With PBE+D3(BJ), we obtain for Al4Te2SeS [P3m1] (remark: without LO-TO splitting) a highest phonon wavenumber at q = 0 (without LO–TO splitting) of 456 cm⁻¹.

With PBEsol, we obtain for CaInAs [P6$_{3}$/mmc, #194] (remark: without LO-TO splitting) a highest phonon wavenumber at q = 0 (without LO–TO splitting) of 221 cm⁻¹.

With MACE-MPA-0 (machine-learned potential), we obtain for Mg$_{5}$ZnSe$_{6}$ [Cmmm, #65] (remark: without LO-TO splitting) a highest phonon wavenumber at q = 0 (without LO–TO splitting) of 208 cm⁻¹.

Calculations on CSiO$_{4}$ [I$\bar{4}$, #82] with PBE (remark: without LO-TO splitting) yield a highest phonon wavenumber at q = 0 (without LO–TO splitting) of 1072 cm⁻¹.

Calculations on CdHgSSe [P3m1] (-3% biaxial strain in the (0001) plane, other dimensions held) with PBEsol (remark: without LO-TO splitting) yield a highest phonon wavenumber at q = 0 (without LO–TO splitting) of 284 cm⁻¹.

Calculations on WMo2C3 [P-6m2] (at 9 GPa) with PBEsol (remark: without LO-TO splitting) yield a highest phonon wavenumber at q = 0 (without LO–TO splitting) of 751 cm⁻¹.

With PET-OMat-S (machine-learned potential), we obtain for Ni$_{4}$InGe [P$\bar{6}$m2, #187] (remark: without LO-TO splitting) a highest phonon wavenumber at q = 0 (without LO–TO splitting) of 287 cm⁻¹.

Calculations on t-selenium with AM05 (remark: without LO-TO splitting) yield a highest phonon wavenumber at q = 0 (without LO–TO splitting) of 212 cm⁻¹. Measurements on it find a highest zone-centre phonon of 233 cm⁻¹ (trigonal, vibrational spectroscopy).

With MACE-MPA-0 (machine-learned potential), we obtain for CdZnSi2O6 [R3] (remark: without LO-TO splitting) a highest phonon wavenumber at q = 0 (without LO–TO splitting) of 749 cm⁻¹.

With SevenNet-l3i5+D3(BJ) (machine-learned potential), we obtain for BST50 (BaSrTi$_{2}$O$_{6}$) [Amm2, #38] ((001)-plane biaxial strain: -2.4%) (remark: without LO-TO splitting) a highest phonon wavenumber at q = 0 (without LO–TO splitting) of 790 cm⁻¹.

With PET-OMat-S (machine-learned potential), we obtain for zinc-blende ZnS [F-43m] (+3% biaxial strain in the (001) plane) (remark: without LO-TO splitting) a highest phonon wavenumber at q = 0 (without LO–TO splitting) of 248 cm⁻¹. Measurements on unstrained ZnS (F-43m) find a highest zone-centre phonon of 276.9 cm⁻¹ (inelastic neutron scattering at room temperature).

Calculations on Pt$_{7}$Cu$_{3}$ [C2, #5] with PET-OMat-S (machine-learned potential) (remark: without LO-TO splitting) yield a highest phonon wavenumber at q = 0 (without LO–TO splitting) of 196 cm⁻¹.